Simulation summary

Ca$_{2}$SF$_{2}$ in P$\bar{3}$m1 by r2SCAN+D4 => static dielectric constant ε$_{0}$ 8.6
AgCo$_{2}$Al$_{3}$ in P4/mmm by HISS => average volume per atom 12.8 Å³/atom
LaAlGe in P-6m2 by HISS => lowest ω$_{opt}$(Γ) (< 0 if imaginary) -31.93 1/cm
hcp Sn in P6$_{3}$/mmc by GGA-PBEsol => electron mean free path (EMFP) at 300 K 5.526 nm
BaCa$_{3}$Pd in Pm$\bar{3}$m by mBEEF (remark: doubtful) => electronic density of states near the Fermi level (within about 0.2 eV) 0.829 states/eV per atom
BiLi2RbBr3Cl3 in P1 by GGA-PBEsol => calculated band-gap energy 3.49 eV
cubic perovskite BaOsO$_{3}$, under an applied pressure of 12 GPa by r2SCAN meta-GGA => lattice constant a 3.944 angstrom, calculated density 10.17 g/cm^3, mean NN distance 2.135 angstrom, minimum distance from O to its nearest neighbors 1.972 angstrom, longest center-to-vertex distance in the O coordination polyhedron 1.972 angstrom, volume change -5.145 % [expt.: BaOsO3 (Pm-3m) at ambient pressure: a = 4.026 Å (polycrystal)]
Ge7Sn9 in P3m1 by GGA-PBEsol => C$_{44}$ 23.14 GPa, isotropic Poisson ratio (VRH) 0.268, H$_{V}$ (empirical estimate) 4.188 GPa, longitudinal acoustic velocity (polycrystalline average) 3.963 km/s, polycrystalline transverse sound velocity 2.231 km/s, θ$_{D}$ from the mean sound velocity 239.5 K
Ti$_{3}$W in Cmcm by GGA-PBEsol => electronic density of states near the Fermi level (within about 0.2 eV) 1.516 states/eV per atom
ordered Hf$_{0.5}$Ti$_{0.5}$PdW in Imm2 by mBEEF => average volume per atom 16.6 Å³/atom
MgGa$_{2}$TiO$_{6}$ in R3 by BEEF-vdW => average volume per atom 10.4 Å³/atom
LiTaSe2 in P-6m2 by GGA-PBEsol => average volume per atom 18.2 Å³/atom
β-BaHfP$_{2}$O$_{8}$ by SevenNet-0+D3(BJ) (machine-learned potential) => average volume per atom 15.1 Å³/atom
AlCoRuNi in Pmmm by MS-PBEl => calculated band-gap energy 0.00 eV
LiCu3TiTe4 in P-43m by GGA-PBEsol => E$_{f}$ -0.40 eV atom⁻¹
Zr$_{2}$Ir$_{2}$BiSb in P$\bar{4}$m2 by r2SCAN meta-GGA => calculated band-gap energy 1.23 eV
MgZr$_{2}$Al in P4/mmm by SevenNet-l3i5 (machine-learned potential) => lowest ω$_{opt}$(Γ) (< 0 if imaginary) 126.4 1/cm
MoPd$_{4}$ in R$\bar{3}$m by GGA-PBEsol => calculated band-gap energy 0.00 eV
Ti$_{6}$Al$_{2}$C in P4/mmm, lattice fixed to that of Ti$_{6}$Ga$_{2}$C by HSE06 hybrid DFT => electronic density of states near the Fermi level (within about 0.2 eV) 0.609 states/eV per atom
Ge$_{6}$STe$_{5}$ in P$\bar{3}$m1 by GGA-PBEsol => incompressibility 57 GPa
AgCu3Ga2 in P3m1 by GGA-PBEsol => E$_{f}$ 0.02 eV atom⁻¹
CuHg$_{2}$BS$_{4}$ in I$\bar{4}$, under uniaxial strain of +1.5% in the [100] direction by r2SCAN+SOC => calculated lowest direct band-gap energy E$_{dir}$ 0.365 eV
Ag$_{2}$SnSeTe$_{2}$ in Cmc2$_{1}$ by PET-MAD-S 1.6 (machine-learned potential) => arithmetic mean of the Voigt and Reuss shear moduli 10.04 GPa, VRH Young's modulus 27.87 GPa, isotropic Poisson ratio (VRH) 0.389, longitudinal acoustic velocity (polycrystalline average) 3.069 km/s, polycrystalline transverse sound velocity 1.311 km/s, θ$_{D}$ from the mean sound velocity 139.4 K
Sb2Se2Te in R-3m by HSE06 hybrid DFT => calculated band-gap energy 0.69 eV
YSbO$_{4}$ in I4$_{1}$/a by AM05 (remark: doubtful) => hole effective mass m$_{h}$* harmonically averaged over directions 4.649 m₀
1T-TiSe$_{2}$ in P$\bar{3}$m1, under uniaxial strain of +1.2% in the [11$\bar{2}$0] direction by DFT-LDA => electronic density of states near the Fermi level (within about 0.2 eV) 0.334 states/eV per atom, Fermi velocity averaged over the Fermi surface 4.360 10⁵ m/s, E(ε) − E(0) 0.712 meV per atom, σ$_{uniaxial}$ (tensile > 0) 1.342 GPa
Pb$_{3}$HgTe$_{4}$ in Pm by HSE03 => calculated band-gap energy 0.75 eV
PbGeO$_{4}$ in P$\bar{4}$2$_{1}$m by HISS => calculated lowest direct band-gap energy E$_{dir}$ 2.661 eV, hole effective mass m$_{h}$* harmonically averaged over directions 1.601 m₀
CdTl$_{2}$SiSe$_{4}$ in I$\bar{4}$2m by GGA-PBEsol => average volume per atom 26.0 Å³/atom
hexagonal YSi$_{2}$, [0001] axis strained by +1.6%, remaining dimensions unchanged by HSE06 hybrid DFT => lowest ω$_{opt}$(Γ) (< 0 if imaginary) 99.81 1/cm
ordered Zn$_{0.6}$Mg$_{0.4}$S$_{0.2}$Te$_{0.8}$ in R3m, lattice fixed to that of Cd$_{3}$Mg$_{2}$STe$_{4}$ by r2SCAN meta-GGA => calculated band-gap energy 0.74 eV
ordered CdS$_{0.5}$Se$_{0.25}$Te$_{0.25}$ in R3m by PET-MAD-S 1.6 (machine-learned potential) => arithmetic mean of the Voigt and Reuss shear moduli 15.79 GPa, VRH Young's modulus 42.81 GPa, C$_{11}$ 74.73 GPa, C$_{12}$ 38.48 GPa, C$_{13}$ 34.19 GPa, C$_{33}$ 80.77 GPa